A two-dimensional structure of cadmium(II) chloride (CdCl2) (R-3m) (1-layer slab) was studied in hybrid DFT (HSE06), where its theoretical VBM–CBM gap equals 5.16 eV. In the lab, bulk CdCl2 (R-3m) shows a band gap of 6.4 eV (single crystal, near-normal-incidence reflectance).
The (100) surface of orthorhombic palladium diselenide (Pbca) (d_slab = 15.8 Å) was studied in DFT (r2SCAN), where its theoretical VBM–CBM gap equals 0.00 eV. When bulk PdSe2 (distorted pyrite-type orthorhombic, Pbca) is measured, the band gap is 0.4 eV.
Within HSEsol, the (11-20) surface of 2H-silver cobalt oxide (P63/mmc) (d_slab = 5.8 Å) (remark: doubtful: the step to a band edge, which was taken from another method's bands, may not hold here) is found to have a theoretical VBM–CBM gap of 2.08 eV.
The (110) surface of Heusler Pd2LiGe (d_slab = 10.6 Å) was studied in r2SCAN+rVV10, where its theoretical VBM–CBM gap equals 0.00 eV. When bulk Pd2LiGe (Fm-3m) is measured, the band gap is 0 eV (a metal, no gap).
A two-dimensional structure of GeBiSbTe4 (R3m) (1-layer slab) was studied in B3LYP, where its theoretical VBM–CBM gap equals 0.98 eV. Measurements on bulk GeBiSbTe4 (trigonal, R-3m) find a band gap of 0.2 eV.
Within PBEsol+D3(BJ), the (11-20) surface of AgAu (P-6m2) (d_slab = 8.7 Å) is found to have a theoretical VBM–CBM gap of 0.00 eV.
The (100) surface of Mo2Ta (Fmmm) (d_slab = 7.9 Å) was studied in DFT (PBEsol), where its theoretical VBM–CBM gap equals 0.00 eV.
Within AM05, ZnCd5O6 (C2/m) is found to have a theoretical VBM–CBM gap of 0.00 eV. Experimentally, ZnCd5O6 (alloy, Fm-3m) has an optical gap of 2.88 eV (film, optical absorption).
Within HSE06@PBE, CdZnSe2 (R3m) is found to have a theoretical VBM–CBM gap of 1.52 eV. Experimentally, CdZnSe2 (alloy, F-43m) has a band gap of 2.1 eV (experimental value quoted from Adachi's 2009 compilation).
A sheet of BiSbSTe2 (R3m) (2 layers) was studied in PBEsol+D3(BJ), where its theoretical VBM–CBM gap equals 0.48 eV.
Within revPBE, ordered SnSe0.5Te0.5 (R-3m) is found to have a theoretical VBM–CBM gap of 0.00 eV.
ordered In0.5Al0.5Sb (P-4m2) was studied in DFT (LDA), where its theoretical VBM–CBM gap equals 0.59 eV.
Within hybrid DFT (HSE06), the (001) surface of rutile (titania) (d_slab = 7.4 Å) is found to have a theoretical VBM–CBM gap of 3.13 eV. Experiment gives bulk TiO2 (rutile, P42/mnm) a band gap of 3.0 eV (bulk).
Within hybrid DFT (HSE06), a sheet of Sn2GeSe6 (R-3) (2 layers) is found to have a theoretical VBM–CBM gap of 0.97 eV.
Within DFT (PBE), ZnSr2S3 (Pnma) is found to have a theoretical VBM–CBM gap of 2.43 eV.
Within hybrid DFT (HSE06), 1T-hafnium diselenide (P-3m1) is found to have a theoretical VBM–CBM gap of 0.92 eV. When it is measured, the band gap is 1.1 eV.